Computed values

Cu2PtIn (I4/mmm)
functional: PET-MAD-S 1.6 (machine-learned potential)
volume: 14.6 Å³/atom

trigonal Be₂CdZnTe₄ (P3m1, no. 156)
functional: DFT-LDA
calculated smallest direct gap: 1.131 eV

orthorhombic W₂IrPt (Pmm2, no. 25)
functional: HSE
density of states within about 0.2 eV of the Fermi level: 0.366 states/eV per atom
mean Fermi velocity: 6.522 10⁵ m/s

hexagonal LiCaScF₆ (P6̄, no. 174)
functional: GGA-PBEsol
elastic constant C33: 160.3 GPa
elastic constant C44: 53.88 GPa
Poisson's ratio (Hill average): 0.304
longitudinal speed of sound in a polycrystal: 6.486 km/s
transverse speed of sound in a polycrystal: 3.439 km/s
elastic Debye temperature: 521.0 K

orthorhombic Zr₄SiGe₃Te₂Se₂ (Fmm2, no. 42)
functional: GGA-PBEsol
shear modulus (Hill average): 64.59 GPa
Young's modulus (Hill average): 158.5 GPa
highest zone-centre vibration of the computed cell: 304.7 cm⁻¹
energy of mixing from Zr2Si2TeSe and Zr2Ge2TeSe in the P4mm structure: 2.905 meV/atom
Poisson's ratio (Hill average): 0.227
longitudinal speed of sound in a polycrystal: 5.070 km/s

trigonal GePb₁₀C (P3m1, no. 156)
functional: r²SCAN
density: 8.237 g/cm³
mean distance to the nearest neighbour: 2.787 Å
lattice constant a: 4.619 Å
lattice constant c: 23.53 Å
mean distance from the Pb site to its first shell of neighbours: 2.909 Å

hexagonal CdTa₃B₈ (P6/mmm, no. 191)
functional: GGA-PBEsol
density: 10.51 g/cm³
mean distance to the nearest neighbour: 2.022 Å
lattice constant a: 3.067 Å
lattice constant c: 14.39 Å
mean distance from the Cd site to its 12 nearest neighbours: 2.870 Å

trigonal VWSe₃Te (P3m1, no. 156)
functional: PBEsol+DMFT
largest lasting moment of a d shell in the paramagnet: 0.682 μB
largest instantaneous moment of a d shell: 1.947 μB
mass enhancement of the quasiparticles: 1.659

hexagonal LaCuSb (P6₃/mmc, no. 194)
functional: MACE-MPA-0 (machine-learned potential)
remark: without LO-TO splitting
top optical phonon: 188 cm-1

AgSc2In (P4/mmm)
functional: r²SCAN
remark: without LO-TO splitting
top optical phonon: 238 cm-1

tetragonal Mg₃Au₄Al (P4/mmm, no. 123)
functional: r2SCAN+D3(BJ)-ATM+SOC
density of states within about 0.2 eV of the Fermi level: 0.269 states/eV per atom

orthorhombic ZrPd₂Al (Immm, no. 71)
functional: HSE03
density of states within about 0.4 eV of the Fermi level: 0.488 states/eV per atom

cubic TiV₂Ru (F4̄3m, no. 216)
functional: SevenNet-0 (machine-learned potential)
volume: 14.1 Å³/atom

β-zirconium monosilicide, +3% biaxial strain in the (010) plane
functional: LAK
density of states within about 0.2 eV of the Fermi level: 0.315 states/eV per atom

rhombohedral LaFeO3 (R-3c), -3% uniaxial strain along [0001]
functional: HSE12
largest spin moment on one atom: 4.228 μB
lab value: unstrained LaFeO3 (Pnma): ordered moment 4 μB (for Fe, 290 K, neutron powder diffraction)

rhombohedral MgPb₂Sn₂Se₅ (R3m, no. 160)
functional: rMS-RPBEl
remark: doubtful: the gap is so narrow that the bands may be crossed or inverted
calculated smallest direct gap: 0.171 eV

orthorhombic Ta₃Nb₂Bi (Cmmm, no. 65)
functional: WC
calculated band gap: 0.00 eV

theta-aluminum oxide (C2/m, no. 12), -1.5% uniaxial strain along [010]
functional: BLYP
mean electronic relative permittivity: 3.037
long-wavelength refractive index (mean over directions): 1.743
lab value: unstrained Al2O3 (R-3c): electronic permittivity 3.1 (single crystal, 300 K); unstrained Al2O3 (phase not stated): refractive index 1.76 (at 760 nm)

rhombohedral In₃Ga₂N₄As (R3m, no. 160)
functional: PET-OMAD-S (machine-learned potential)
shear modulus (Hill average): 42.42 GPa
Young's modulus (Hill average): 113.3 GPa
elastic constant C11: 177.2 GPa
elastic constant C12: 94.56 GPa
elastic constant C13: 67.82 GPa
elastic constant C33: 219.6 GPa

WMoS4 (P-6m2), -1% uniaxial strain along [11-20]
functional: revPBE0
calculated band gap: 2.13 eV
lab value: unstrained WMoS4 (alloy, P63/mmc): band gap 1.4 eV (photoluminescence at ambient conditions)

orthorhombic CaAgAsO₄ (Cmcm, no. 63)
functional: HSE
lattice constant a: 5.875 Å
lattice constant b: 9.436 Å
lattice constant c: 7.083 Å
density: 4.853 g/cm³
mean distance to the nearest neighbour: 1.864 Å

orthorhombic TaNbSb₂ (Pmm2, no. 25)
functional: HSE
volume: 20.8 Å³/atom

orthorhombic cobalt monoboride (CoB) (Pnma, no. 62), +0.8% biaxial strain in the (001) plane
functional: GGA-PBEsol
remark: without LO-TO splitting
top optical phonon: 701 cm-1

LaAuAl5 (P4/mmm)
functional: LDA (VWN)+SOC
density of states within about 0.2 eV of the Fermi level: 0.337 states/eV per atom

tetragonal Nb₇Pt (I4/mmm, no. 139)
functional: DFT-LDA
density of states within about 0.2 eV of the Fermi level: 0.819 states/eV per atom

Zr2TiS2Se4 (C2/m)
functional: HSE06+D3(BJ)
calculated band gap: 0.80 eV

monoclinic CsAuO₂ (C2/m, no. 12)
functional: mBJ
remark: doubtful
mean electron mass: 1.83 m_e

monoclinic CuAl₅ (C2/m, no. 12)
functional: MACE-MPA-0 (machine-learned potential)
energy of formation: -0.01 eV/atom

tetragonal Pt₂CdGa (P4/mmm, no. 123)
functional: AM05
remark: doubtful: it includes the strain energy of another functional's geometry
energy of formation: -0.47 eV/atom

orthorhombic BaAl₃ (Pmmm, no. 47)
functional: LDA+SOC
density of states within about 0.2 eV of the Fermi level: 0.347 states/eV per atom

Sc2MnRu2Sn (C2/m)
functional: PET-OMat-S (machine-learned potential)
highest zone-centre vibration of the computed cell: 269.1 cm⁻¹
energy of mixing from Sc2Ru3Sn and Sc2Mn3Sn in the P-3m1 structure: -46.84 meV/atom

η-AuSn4 (Ccce), +1.6% uniaxial strain along [001]
functional: HSE12s
volume: 25.5 Å³/atom
lab value: unstrained AuSn4 (Aea2): volume 24.84 Å³/atom (diffraction)